## MoTe2, two-dimensional structure, -0.5% biaxial strain in its plane
GGA-PBE results
E_vac − E_CBM: 3.72 eV

## rock-salt ClLi
RPBE results
remark: doubtful
direction-averaged hole mass m_h (harmonic mean): 1.230 m₀

## AsClCoMg in P3m1
HSE results
magnetization M: 0.44 μ_B/atom

## double perovskite Ba2FeMoO6
GGA-PBE results
average volume per atom: 13.4 Å^3/atom
experiment: volume 13.13 Å³/atom (diffraction)

## O4WZn, two-dimensional structure, -1% biaxial strain in its plane
PET-OMAD-S (machine-learned potential) results
E_strain: 1.953 meV atom⁻¹
mean in-plane 2D stress (positive = tensile): -1.679 N/m

## AlN in Fm-3m, +1.6% biaxial strain in the (111) plane, other dimensions held
MEAM (force field) results
lowest zone-centre optic mode frequency (negative when imaginary): 382.2 cm⁻¹

## PbCdSSe in P3m1, -0.5% uniaxial strain along [11-20]
SCAN results
remark: doubtful
CBM effective mass: 0.28 m₀

## InAl3N4 in P3m1, on the lattice of GaAl3N4
GGA-PBE results
⟨d_NN⟩: 1.872 Å
⟨d⟩ from the In site to its 4 NNs: 2.061 Å

## C2N3Ti5 in R-3m
MACE-MPA-0 (machine-learned potential) results
C44: 207.9 GPa

## CrCsF6Rb in Cmcm
PBE+U results
maximum atom-resolved spin moment: 2.010 μB

## ordered Hf0.5Ti0.5Si in Pmc2_1
WC results
electronic DOS in a window of about ±0.2 eV centered on the Fermi energy: 0.271 states/eV per atom

## In2N4ScY in Pm, +1.5% biaxial strain in the (001) plane
r²SCAN results
CBM effective mass: 0.23 m₀